DFT results

CrAlO$_3$ (space group No. 148); r2SCAN+rVV10, averaged at 300 K; mean hole effective mass m$_h$* 17.29 m_0
Y$_2$O$_3$ (yttria) (space group No. 167); r2SCAN, from the elastic constants; compressional wave speed in the polycrystal 6.78 km/s; polycrystalline transverse sound velocity 3.60 km/s; elastic Debye temperature 489 K; vs measured: Y2O3 (Ia-3): longitudinal speed of sound 6.88 km/s (at room temperature, by a pulse-echo method, on a polycrystal); Y2O3 (cubic, Ia-3): transverse speed of sound 3.609 km/s (polycrystal, 298 K, resonance), Debye temperature 465 K (single crystal)
InPS$_4$ (space group No. 82), temperature: 300; Boltzmann equation in PET-MAD (on a structure that the potential relaxed and DFT didn't); direction-averaged lattice thermal conductivity at 300 K from the phonon BTE with a machine-learning interatomic potential 3.40 W m-1 K-1; lattice thermal conductivity (LTC) along the highest-LTC direction, MLFF-based BTE, 300 K 3.70 W m-1 K-1; Boltzmann-transport lattice thermal conductivity κ$_l$ along the poorest-conducting direction at 300 K from a machine-learned force field 3.20 W m-1 K-1; ratio of maximum to minimum directional lattice thermal conductivity at 300 K from the Boltzmann transport equation with a machine learning interatomic potential 1.15; average isotopically pure lattice thermal conductivity at 300 K (BTE, machine-learning potential) 3.40 W m-1 K-1; MLIP-BTE average phonon linewidth normalized by frequency at 300 K 1.4 %
RhNaO$_2$ (space group No. 186); r2SCAN meta-GGA; magnetization M 0.00 μB per atom
TaLiN$_2$ (space group No. 141); r2SCAN meta-GGA (remark: without LO-TO splitting); highest-frequency Γ mode without LO–TO splitting 629 cm⁻¹
CuI (copper iodide) (space group No. 166); r2SCAN+D4 (remark: or more); maximum eigenvalue of the hole effective-mass tensor 50 m_0; vs measured: CuI (F-43m): hole mass 1.4 m_e (from emission band temperature shift, exciton-electron collision emission)
Zr$_2$Hf$_2$CN$_3$ (space group No. 166), wavelength: 800, thickness: 10; DFT (PBEsol); minimum principal-axis plasma energy ħω_p,min 5.88 eV; plasma frequency anisotropy ω$_p$,mid/ω$_p$,max along the principal axes 1; optical reflectance for 800 nm light 93 %; plasmonic quality factor −ε$_1$/ε$_2$ at 800 nm 5.46; lightness in CIE L*a*b* colour space 82; colour coordinate a* 8
K2Na2BaP2 (space group R-3m); r2SCAN+rVV10; ΔE$_f$ -0.63 eV per atom
PtMg$_2$Ca (space group No. 63); r2SCAN meta-GGA; ΔE$_f$ -0.68 eV per atom
Lu4PtTe4 (space group P-43m); r2SCAN+rVV10; cell volume per atom 27.0 Å³ per atom
CdRh$_2$Hf (space group No. 225), wavelength: 633, thickness: 10; DFT (PBEsol); minimum principal-axis plasma energy ħω_p,min 3.31 eV; plasma frequency anisotropy ω$_p$,mid/ω$_p$,max along the principal axes 1; optical reflectance for 633 nm light 41 %; plasmonic quality factor −ε$_1$/ε$_2$ at 633 nm 0.00; lightness in CIE L*a*b* colour space 70; colour coordinate a* -3
PdLaSb (space group No. 216); r2SCAN meta-GGA; magnetization M 0.00 μB per atom